When francium sodium phosphide (FrNa2P) in Pmmn is calculated with r²SCAN, the average volume per atom is 32.7 A^3/atom.

When Ni2V2O7 (P21/c) is measured, the volume is 11.33 Å³/atom (diffraction). We ran PET-OMat-S (machine-learned potential) on Ni2V2O7 in C2/m and found that its average volume per atom is 12.3 A^3/atom.

We ran PET-OMat-S (machine-learned potential) on Pb4SnTe5 in I4/mmm and found that its average volume per atom is 35.0 A^3/atom.

When CaHF in F-43m is calculated with DFT-LDA, the average volume per atom is 12.5 A^3/atom.

We ran GAM on chalcopyrite-type ZnSnSb2 and found that its average volume per atom is 34.6 A^3/atom.

When LaPdGaAl2 intermetallic in Imm2 is calculated with GGA-PBEsol, the average volume per atom is 19.8 A^3/atom.

When CoPt2Ni4 in C2/m is calculated with GGA-PBEsol, the average volume per atom is 11.9 A^3/atom.

When SrPd2Al intermetallic in P63/mmc is calculated with GGA-PBEsol, the average volume per atom is 21.4 A^3/atom.

Experiment gives CaCuSb (P63/mmc) a volume of 23.29 Å³/atom (diffraction). When calcium copper antimonide (CaCuSb) in P63/mmc is calculated with GGA-PBEsol, the average volume per atom is 22.5 A^3/atom.

When K3NbO2Se2 in Fmm2 is calculated with GGA-PBEsol, the average volume per atom is 29.1 A^3/atom.

When scandium aluminum nitride (ScAl3N4) in P-43m is calculated with r²SCAN, the average volume per atom is 11.4 A^3/atom.

We ran SevenNet-l3i5 (machine-learned potential) on gold indium antimonide (Au3InSb) in P3m1 and found that its average volume per atom is 22.8 A^3/atom.